Calculated properties

When CaMg11Pd (C2/m) is calculated with r2SCAN, the lattice constant a is 5.747 Å, the lattice constant b is 14.40 Å, the lattice constant c is 7.650 Å and the β of the conventional cell is 110.8 °.
When a Ge_Se center in skippenite (Bi2Se2Te) (R-3m) (on 1 of 14 sublattice sites) is calculated with r2SCAN+D3(BJ), the lattice constant a is 4.236 Å, the lattice constant c is 29.48 Å, the mean distance from the doped site to its 3 nearest neighbours is 2.870 Å and the change in volume per atom is -1.593 %.
We ran r2SCAN on Sc7NiCl12 (R-3) and found that its lattice constant a is 13.26 Å and its lattice constant c is 9.093 Å.
When a two-dimensional (2D) nanosheet of GaAlS3 is calculated with HSE06, the lattice constant a is 3.603 Å, the lattice constant b is 5.887 Å and the height between the outermost atoms is 6.746 Å.
We ran r2SCAN on a vanadium atom occupying an In lattice site in L12 Pt3In (on 1 of 8 sublattice sites) and found that its lattice constant a is 3.998 Å, its mean distance from the doped site to its 12 nearest neighbours is 2.746 Å and its change in volume per atom is -1.206 %.
When In2Ga2SnO8 (C2/m) is calculated with r2SCAN, the lattice constant a is 11.66 Å, the lattice constant b is 3.164 Å and the lattice constant c is 10.20 Å.
We ran r2SCAN on Mg5Rh4Ga2 (P-1) and found that its lattice constant a is 3.005 Å, its lattice constant b is 7.940 Å and its lattice constant c is 8.467 Å.
We ran r2SCAN on ZnIn5As5Sb (Fmm2) (intermediate pair) and found that its lattice constant a is 8.678 Å, its lattice constant b is 8.552 Å, its lattice constant c is 36.69 Å and its shortest distance between the two Zn atoms is 5.781 Å.
When a Ge_Al center (site 2 of 7) in WAl4 (Cm) (on 1 of 24 sublattice sites) is calculated with r2SCAN, the lattice constant a is 5.255 Å, the lattice constant b is 17.68 Å, the lattice constant c is 5.186 Å, the mean distance from the doped site to its 13 nearest neighbours is 2.903 Å and the change in volume per atom is -0.122 %.
We ran r2SCAN on Rb2Pt3S4 (Fmmm) and found that its lattice constant a is 6.405 Å, its lattice constant b is 10.92 Å, its lattice constant c is 13.08 Å, its density is 6.423 g/cm³, its mean distance to the nearest neighbour is 2.626 Å and its shortest distance between two atoms is 2.355 Å. In the lab, it shows a = 6.39, b = 10.84, c = 13.3 Å (diffraction, on the paper's own axes).
When KMnTe2 (I-4m2) is calculated with PBEsol, the lattice constant a is 4.265 Å, the lattice constant c is 13.80 Å, the density is 4.621 g/cm³, the mean distance to the nearest neighbour is 2.844 Å and the shortest distance between two atoms is 2.590 Å.
When P substituting for Ru in Ba2LaRuO6 (P-1) (1 in 4) is calculated with r2SCAN (remark: not the ground state), the lattice constant a is 5.995 Å, the lattice constant b is 5.984 Å, the lattice constant c is 5.984 Å, the mean distance from the doped site to its 6 nearest neighbours is 1.769 Å and the change in volume per atom is -2.732 %.
We ran r2SCAN on Cd6S5Se (Cm) and found that its lattice constant a is 15.46 Å, its lattice constant b is 4.197 Å, its lattice constant c is 9.971 Å, its density is 4.859 g/cm³, its mean distance to the nearest neighbour is 2.554 Å and its β of the conventional cell is 105.2 °.
When an In_Mg center (site 1 of 2) in β-MgMoO4 (on 1 of 4 sublattice sites) is calculated with r2SCAN, the lattice constant a is 10.35 Å, the lattice constant b is 9.421 Å, the lattice constant c is 7.127 Å, the mean distance from the doped site to its 6 nearest neighbours is 2.141 Å and the change in volume per atom is 3.221 %.
We ran r2SCAN on an Y_Ca center in Ca2SiS4 (Fddd) (on 1 of 8 sublattice sites) and found that its lattice constant a is 7.496 Å, its lattice constant b is 11.97 Å, its lattice constant c is 15.01 Å, its mean distance from the doped site to its 6 nearest neighbours is 2.798 Å and its change in volume per atom is -0.642 %.
We ran r2SCAN on Sb substituting for Hf (next to 6 Se) in a sheet of Hf3Zr2S4Se6 (1 in 6) and found that its lattice constant a is 3.757 Å, its lattice constant b is 16.39 Å, its height between the outermost atoms is 3.336 Å, its mean distance from the doped site to its 6 nearest neighbours is 2.743 Å and its change in area per atom is 1.019 %.
We ran r2SCAN on a Ge_Ti center in TiSi2 (P3_212) (on 1 of 9 sublattice sites) and found that its lattice constant a is 4.716 Å, its lattice constant c is 6.604 Å, its mean distance from the doped site to its 10 nearest neighbours is 2.790 Å and its change in volume per atom is 1.298 %.
We ran r2SCAN on Ag4Cd8Tl4S15Cl (Cm) and found that its lattice constant a is 25.05 Å, its lattice constant b is 8.393 Å and its lattice constant c is 8.373 Å.
We ran r2SCAN on Sr substituting for Ca (18-fold site) in CaPt3PdB (P6/mmm) (25% Sr) and found that its lattice constant a is 5.469 Å, its lattice constant c is 7.574 Å, its mean distance from the doped site to its 18 nearest neighbours is 3.139 Å and its change in volume per atom is 0.922 %.
When a Ga_Si center (site 1 of 4) in TiSi4TaC6 (P3m1) (on 1 of 16 sublattice sites) is calculated with r2SCAN, the lattice constant a is 3.176 Å, the lattice constant c is 15.82 Å, the mean distance from the doped site to its 4 nearest neighbours is 2.030 Å and the change in volume per atom is 0.656 %.
When YVOSe2 (C2/m) is calculated with r2SCAN, the lattice constant a is 11.60 Å, the lattice constant b is 3.681 Å and the lattice constant c is 8.472 Å.
When Zn substituting for Pd in VPd12 (Im-3) (1 in 24) is calculated with r2SCAN, the lattice constant a is 7.330 Å, the mean distance from the doped site to its 11 nearest neighbours is 2.724 Å and the change in volume per atom is -0.338 %.
We ran r2SCAN on Hf substituting for Y (15-fold site) in Y3Pd2Si3 (P21/m) (1 in 12) and found that its lattice constant a is 4.251 Å, its lattice constant b is 14.07 Å, its lattice constant c is 5.600 Å, its mean distance from the doped site to its 15 nearest neighbours is 3.239 Å and its change in volume per atom is -1.404 %.
When a Sn_Al center in CoPt2Al (I4/mmm) (on 1 of 8 sublattice sites) is calculated with PBEsol, the lattice constant a is 3.883 Å, the lattice constant c is 7.273 Å, the mean distance from the doped site to its 12 nearest neighbours is 2.739 Å and the change in volume per atom is 1.555 %.
We ran r2SCAN on O substituting for C (site 3 of 7) in V2Ta3Nb2C7 (R3m) (14.3% O) and found that its lattice constant a is 3.117 Å, its lattice constant c is 53.47 Å, its mean distance from the doped site to its 6 nearest neighbours is 2.347 Å and its change in volume per atom is 1.359 %.
When Zr8C3N2 (C2/m) is calculated with r2SCAN, the lattice constant a is 11.43 Å, the lattice constant b is 6.596 Å and the lattice constant c is 5.747 Å.
When a Se_Ga center in chalcopyrite AgGaTe2 (on 1 of 8 sublattice sites) is calculated with PBEsol, the lattice constant a is 6.274 Å, the lattice constant c is 12.26 Å, the mean distance from the doped site to its 4 nearest neighbours is 2.877 Å and the change in volume per atom is 1.172 %.
We ran r2SCAN on an As_P center in ximengite (BiPO4) (on 1 of 6 sublattice sites) and found that its lattice constant a is 7.031 Å, its lattice constant c is 6.519 Å, its mean distance from the doped site to its 4 nearest neighbours is 1.685 Å and its change in volume per atom is 1.700 %.
When ZrSe3 (P2_1/m) is calculated with HSE06+D3, the lattice constant a is 5.401 Å, the lattice constant b is 3.747 Å, the lattice constant c is 9.649 Å, the density is 5.625 g/cm³, the mean distance to the nearest neighbour is 2.527 Å and the mean distance from Zr to its 8 nearest neighbours is 2.767 Å. Measurements on it find a = 5.415, b = 3.753, c = 9.473 Å (295 K, powder X-ray diffraction, on the paper's own axes).
When Nb2Ru3In (P4/mmm) is calculated with r2SCAN, the lattice constant a is 3.185 Å, the lattice constant c is 9.475 Å, the density is 10.43 g/cm³, the mean distance to the nearest neighbour is 2.716 Å and the shortest distance between two atoms is 2.680 Å.
We ran r2SCAN on Ti5Ge3 (P-31m) and found that its lattice constant a is 7.549 Å and its lattice constant c is 5.195 Å.
We ran r2SCAN on ferberite (FeWO4) (P2/c) and found that its lattice constant a is 4.705 Å, its lattice constant b is 5.655 Å, its lattice constant c is 4.973 Å, its density is 7.622 g/cm³, its mean distance to the nearest neighbour is 1.879 Å and its β of the conventional cell is 90.03 °. In experiments on it, a = 4.725, b = 5.696, c = 4.95 Å (neutron powder diffraction, on the paper's own axes) and the density is 7.51 g/cm³ (ferberite).